- Hf$_2$TiS$_2$Se$_4$ [P3m1]: rev-vdW-DF2 (remark: doubtful: it includes the strain energy of another functional's geometry) formation energy -1.41 eV/atom
- LiSrP [P$\bar{6}$m2], +2.4% equibiaxial strain in (11$\bar{2}$0): DFT-HSE06 calculated band gap 1.27 eV
- RbSrBi [P4/nmm]: DD-RSH-CAM calculated smallest direct gap 1.407 eV
- Cu$_4$SiGeS$_6$ [Cm], in the Cu$_4$SiGeSe$_6$ lattice: PET-OMat-S (machine-learned potential) lowest optical phonon at the zone centre (negative if imaginary) 23.38 cm⁻¹
- ordered V$_3$Mo$_{0.5}$W$_{1.5}$ [Amm2]: DFT-PBEsol density of states within about 0.2 eV of the Fermi level 0.985 states/eV per atom
- WSiO$_4$ [I4$_1$md], in the RuWO$_4$ lattice: MACE-MPA-0 (machine-learned potential) lowest optical phonon at the zone centre (negative if imaginary) -322.8 cm⁻¹
- Co$_2$LiSn [Fm$\bar{3}$m]: DFT-HSE06 (remark: doubtful: a missing or small moment may come from starting with too little spin, or none) density of states within about 0.2 eV of the Fermi level 0.279 states/eV per atom, shear modulus (Hill average) 87.80 GPa, Young's modulus (Hill average) 218.6 GPa, elastic constant C11 227.3 GPa, elastic constant C12 100.4 GPa, elastic constant C44 109.1 GPa
- A15 Zr$_3$Au: r2SCAN+D3(BJ) volume 20.6 Å³/atom [lab value: volume 20.64 Å³/atom (diffraction)]
- RaSrPd$_2$O$_6$ [P3m1]: r2SCAN+D3(BJ) mean electronic relative permittivity 5.268, long-wavelength refractive index (mean over directions) 2.295
- Ca$_2$CN$_2$Cl$_2$ [C2/m]: PET-OMAD-S (machine-learned potential) bulk modulus 53 GPa
- EuLaPd$_2$Sb$_2$ [P$\bar{3}$m1]: DFT-r2SCAN (remark: without LO-TO splitting) highest zone-center phonon 192 cm-1
- ordered WS$_{1.75}$Se$_{0.25}$ [Cm]: r2SCAN+D3(BJ) formation energy -0.95 eV/atom
- CaIn$_4$Sb$_2$ [C2/m]: HSE12 calculated band gap 0.00 eV
- BaCa2LaCu [P4/mmm]: DFT-HSE06 (remark: doubtful: it includes the strain energy of another functional's geometry) formation energy 0.03 eV/atom
- Cu$_5$ZnSe [P4/mmm], in the Ni$_5$ZnSe lattice: r2SCAN+rVV10 density of states within about 0.2 eV of the Fermi level 0.252 states/eV per atom
- CsRbHCl [R3m]: evGW0@r2SCAN calculated band gap 6.15 eV